Simulation summary

With r²SCAN, we obtain for orthorhombic PtMg₂La (Cmcm, #63) (remark: metallic, and in good metals electrons carry most of the heat) a Pugh's ratio B/G of 2.19, a speed of sound (longitudinal) of 3.90 km/s, a transverse elastic wave velocity v_t of 2.08 km/s, an average speed of sound of 2.32 km/s, a Debye characteristic temperature of 241 K and a minimum lattice contribution to the thermal conductivity of 0.55 W/(m K).
Calculations on ScNiIn2 (Cmcm) with r²SCAN (remark: metallic, and in good metals electrons carry most of the heat) yield a Pugh's ratio B/G of 2.19, a speed of sound (longitudinal) of 4.64 km/s, a transverse elastic wave velocity v_t of 2.47 km/s, an average speed of sound of 2.76 km/s, a Debye characteristic temperature of 308 K and a minimum lattice contribution to the thermal conductivity of 0.75 W/(m K).
With r²SCAN, we obtain for hexagonal Sn₂Ga₃RhSc₃ (P-62m, #189) (remark: metallic, and in good metals electrons carry most of the heat) a Pugh's ratio B/G of 1.68, a speed of sound (longitudinal) of 4.96 km/s, a transverse elastic wave velocity v_t of 2.86 km/s, an average speed of sound of 3.17 km/s, a Debye characteristic temperature of 352 K and a minimum lattice contribution to the thermal conductivity of 0.82 W/(m K).
Calculations on orthorhombic In₅PdSc₆ (Cmmm, #65) with r²SCAN (remark: metallic, and in good metals electrons carry most of the heat) yield a Pugh's ratio B/G of 2.43, a speed of sound (longitudinal) of 4.43 km/s, a transverse elastic wave velocity v_t of 2.29 km/s, an average speed of sound of 2.56 km/s, a Debye characteristic temperature of 274 K and a minimum lattice contribution to the thermal conductivity of 0.65 W/(m K).
Calculations on Ba2Cu2P2Te2O13 (C2/c) with r²SCAN yield a Pugh's ratio B/G of 2.35, a speed of sound (longitudinal) of 4.38 km/s, a transverse elastic wave velocity v_t of 2.28 km/s, an average speed of sound of 2.55 km/s, a Debye characteristic temperature of 315 K and a minimum lattice contribution to the thermal conductivity of 0.86 W/(m K).
With r²SCAN, we obtain for ScTa2Ir9 (P4/mmm) (remark: metallic, and in good metals electrons carry most of the heat) a Pugh's ratio B/G of 1.65, a speed of sound (longitudinal) of 5.36 km/s, a transverse elastic wave velocity v_t of 3.11 km/s, an average speed of sound of 3.45 km/s, a Debye characteristic temperature of 417 K and a minimum lattice contribution to the thermal conductivity of 1.1 W/(m K).
Calculations on Sc5MgCu6 (Immm) with r²SCAN (remark: metallic, and in good metals electrons carry most of the heat) yield a Pugh's ratio B/G of 2.18, a speed of sound (longitudinal) of 5.26 km/s, a transverse elastic wave velocity v_t of 2.80 km/s, an average speed of sound of 3.13 km/s, a Debye characteristic temperature of 365 K and a minimum lattice contribution to the thermal conductivity of 0.92 W/(m K).
With r2SCAN+rVV10, we obtain for Sr2La4As3O2 (I4/mmm) (remark: metallic, and in good metals electrons carry most of the heat) a Pugh's ratio B/G of 1.90, a speed of sound (longitudinal) of 4.52 km/s, a transverse elastic wave velocity v_t of 2.51 km/s, an average speed of sound of 2.80 km/s, a Debye characteristic temperature of 281 K and a minimum lattice contribution to the thermal conductivity of 0.61 W/(m K).
With r2SCAN+U, we obtain for V3OF7 (C2221) a Pugh's ratio B/G of 2.26, a speed of sound (longitudinal) of 6.49 km/s, a transverse elastic wave velocity v_t of 3.43 km/s, an average speed of sound of 3.83 km/s, a Debye characteristic temperature of 482 K and a minimum lattice contribution to the thermal conductivity of 1.3 W/(m K).
With r2SCAN+rVV10, we obtain for trigonal InScPbBr₆ (P312, #149) a Pugh's ratio B/G of 4.28, a speed of sound (longitudinal) of 2.36 km/s, a transverse elastic wave velocity v_t of 1.00 km/s, an average speed of sound of 1.13 km/s, a Debye characteristic temperature of 103 K and a minimum lattice contribution to the thermal conductivity of 0.23 W/(m K).
With r2SCAN+rVV10, we obtain for monoclinic In₂BF₅ (Cm, #8) a Pugh's ratio B/G of 2.18, a speed of sound (longitudinal) of 3.31 km/s, a transverse elastic wave velocity v_t of 1.77 km/s, an average speed of sound of 1.97 km/s, a Debye characteristic temperature of 232 K and a minimum lattice contribution to the thermal conductivity of 0.59 W/(m K).
Calculations on rhombohedral Al₂Pt₇Sr₃ (R-3m, #166) with r²SCAN (remark: metallic, and in good metals electrons carry most of the heat) yield a Pugh's ratio B/G of 2.25, a speed of sound (longitudinal) of 4.06 km/s, a transverse elastic wave velocity v_t of 2.15 km/s, an average speed of sound of 2.40 km/s, a Debye characteristic temperature of 267 K and a minimum lattice contribution to the thermal conductivity of 0.65 W/(m K).
With r²SCAN, we obtain for hexagonal SnCu₂Li (P6₃/mmc, #194) (remark: metallic, and in good metals electrons carry most of the heat) a Pugh's ratio B/G of 1.70, a speed of sound (longitudinal) of 4.68 km/s, a transverse elastic wave velocity v_t of 2.69 km/s, an average speed of sound of 2.98 km/s, a Debye characteristic temperature of 360 K and a minimum lattice contribution to the thermal conductivity of 0.92 W/(m K).
Calculations on FePt5Bi (P4/mmm) with r²SCAN (remark: metallic, and in good metals electrons carry most of the heat) yield a Pugh's ratio B/G of 3.27, a speed of sound (longitudinal) of 3.79 km/s, a transverse elastic wave velocity v_t of 1.76 km/s, an average speed of sound of 1.99 km/s, a Debye characteristic temperature of 228 K and a minimum lattice contribution to the thermal conductivity of 0.61 W/(m K).
With r²SCAN, we obtain for tetragonal Ga₄Mn₂Hf (I4/mmm, #139) (remark: metallic, and in good metals electrons carry most of the heat) a Pugh's ratio B/G of 1.52, a speed of sound (longitudinal) of 4.61 km/s, a transverse elastic wave velocity v_t of 2.73 km/s, an average speed of sound of 3.02 km/s, a Debye characteristic temperature of 362 K and a minimum lattice contribution to the thermal conductivity of 0.91 W/(m K).
With r2SCAN+rVV10, we obtain for monoclinic ZrCu₂Se₃ (P2₁/m, #11) a Pugh's ratio B/G of 1.84, a speed of sound (longitudinal) of 3.13 km/s, a transverse elastic wave velocity v_t of 1.76 km/s, an average speed of sound of 1.95 km/s, a Debye characteristic temperature of 209 K and a minimum lattice contribution to the thermal conductivity of 0.48 W/(m K).
With r²SCAN, we obtain for hexagonal Bi₂InZr₆ (P-62m, #189) (remark: metallic, and in good metals electrons carry most of the heat) a Pugh's ratio B/G of 2.33, a speed of sound (longitudinal) of 4.44 km/s, a transverse elastic wave velocity v_t of 2.32 km/s, an average speed of sound of 2.59 km/s, a Debye characteristic temperature of 269 K and a minimum lattice contribution to the thermal conductivity of 0.61 W/(m K).
With r²SCAN, we obtain for cubic ordered Ba₀.₂₅Ca₀.₇₅F₂ (Pm-3m, #221) a Pugh's ratio B/G of 2.28, a speed of sound (longitudinal) of 5.77 km/s, a transverse elastic wave velocity v_t of 3.04 km/s, an average speed of sound of 3.40 km/s, a Debye characteristic temperature of 410 K and a minimum lattice contribution to the thermal conductivity of 1.1 W/(m K).
With r²SCAN, we obtain for tetragonal Al₁₁NiTi₄ (P4mm, #99) (remark: metallic, and in good metals electrons carry most of the heat) a Pugh's ratio B/G of 1.33, a speed of sound (longitudinal) of 7.99 km/s, a transverse elastic wave velocity v_t of 4.90 km/s, an average speed of sound of 5.41 km/s, a Debye characteristic temperature of 650 K and a minimum lattice contribution to the thermal conductivity of 1.6 W/(m K).
Calculations on BaCoIrGe2 (I-4m2) with r²SCAN (remark: metallic, and in good metals electrons carry most of the heat) yield a Pugh's ratio B/G of 1.60, a speed of sound (longitudinal) of 3.83 km/s, a transverse elastic wave velocity v_t of 2.24 km/s, an average speed of sound of 2.48 km/s, a Debye characteristic temperature of 269 K and a minimum lattice contribution to the thermal conductivity of 0.61 W/(m K).
Calculations on tetragonal SnAu₂Tb₂ (P4/mbm, #127) with r²SCAN (remark: metallic, and in good metals electrons carry most of the heat) yield a Pugh's ratio B/G of 2.45, a speed of sound (longitudinal) of 3.48 km/s, a transverse elastic wave velocity v_t of 1.79 km/s, an average speed of sound of 2.00 km/s, a Debye characteristic temperature of 208 K and a minimum lattice contribution to the thermal conductivity of 0.48 W/(m K).
Calculations on SmAuIn (P-62m) with r²SCAN (remark: metallic, and in good metals electrons carry most of the heat) yield a Pugh's ratio B/G of 2.39, a speed of sound (longitudinal) of 3.60 km/s, a transverse elastic wave velocity v_t of 1.86 km/s, an average speed of sound of 2.09 km/s, a Debye characteristic temperature of 217 K and a minimum lattice contribution to the thermal conductivity of 0.50 W/(m K).
Calculations on ZnS (P3m1) with r²SCAN yield a Pugh's ratio B/G of 2.20, a speed of sound (longitudinal) of 5.52 km/s, a transverse elastic wave velocity v_t of 2.93 km/s, an average speed of sound of 3.28 km/s, a Debye characteristic temperature of 362 K and a minimum lattice contribution to the thermal conductivity of 0.87 W/(m K). Experiment gives ZnS (F-43m) a longitudinal speed of sound of 5.4 km/s (from the elastic moduli and density). Experiment gives ZnS (cubic, F-43m) a Debye temperature of 330 K. Experiment gives ZnS (sphalerite, F-43m) a transverse speed of sound of 2.56 km/s.
With r2SCAN+U, we obtain for monoclinic FeZnBiO₅ (P2₁/c, #14) a Pugh's ratio B/G of 2.98, a speed of sound (longitudinal) of 4.98 km/s, a transverse elastic wave velocity v_t of 2.40 km/s, an average speed of sound of 2.70 km/s, a Debye characteristic temperature of 335 K and a minimum lattice contribution to the thermal conductivity of 0.95 W/(m K).